Calculated properties

TaNbSi, (110) slab, approximately 9 Å in thickness, {112}-oriented in the parent tetragonal frame, tungsten in place of the outermost tantalum by hybrid DFT (HSE06) -> electronic density of states near the Fermi level (within about 0.2 eV) 0.539 states/eV per atom
Ti2As (Pnma), Sn substituting for As, 1 in 8 by r2SCAN+SOC -> electronic density of states near the Fermi level (within about 0.4 eV) 0.824 states/eV per atom
HfZr₂TiSi₈ (Amm2, No. 38) by DFT (PBEsol) -> electronic density of states near the Fermi level (within about 0.4 eV) 0.290 states/eV per atom, G_VRH 104.0 GPa, Young's modulus E in the Hill approximation 249.1 GPa, Poisson's ratio (Hill) 0.197
WRh₃ (P6₃/mmc, No. 194), point defect Nb(Rh), 1 out of 18 by MS-B86bl -> electronic density of states near the Fermi level (within about 0.4 eV) 0.724 states/eV per atom
Hf₆ReW₂Pt₃ (Cmmm, No. 65) by DFT (r2SCAN) -> ΔE_f -0.7 eV atom⁻¹
Ni2Cu2Al3 (I4mm) by PET-OMat-S (machine-learned potential) -> atomic volume 12 Å^3/atom
La₃MnGaSe₇ (P6₃, No. 173), point defect Heᵢ⁰, 24 atoms per supercell by DFT (r2SCAN) (remark: not the ground state) -> cell spin magnetic moment 10 Bohr magnetons, largest local magnetic moment (spin contribution) 4.343 Bohr magnetons
Ga2AlN2P (Imm2), (100) surface, 10.2 Å film by DFT (r2SCAN) -> γ_surf 1.0 J/m2
ilmenite-type magnesium metagermanate by TM -> atomic volume 10 Å^3/atom; vs lab value: volume = 9.67 Å³/atom (diffraction)
NbVO₅ (P2₁/m, No. 11), point defect Ta(V), 25% Ta-doped by hybrid DFT (HSE06) -> cell length a 4.016 Å, unit-cell edge length b 3.723 Å, unit cell dimension c 12.39 Å, average nearest-neighbor distance at the 5-coordinate dopant site 1.938 Å, change in cell volume per atom 0.997 %
Ti4VPd3 (P4/mmm), neutral Ti vacancy (next to 8 Pd and 4 Ti), 32-atom cell, from the pure elements by DFT (r2SCAN) (remark: doubtful: it includes the strain energy of another functional's geometry) -> formation energy 1.4 eV
InAlAsSb (R3m, No. 160), point defect Asᵢ⁰, 28-atom cell, μ_i = μ_i(pure element) by SCAN (remark: doubtful: it includes the strain energy of another functional's geometry) -> formation energy 2.5 eV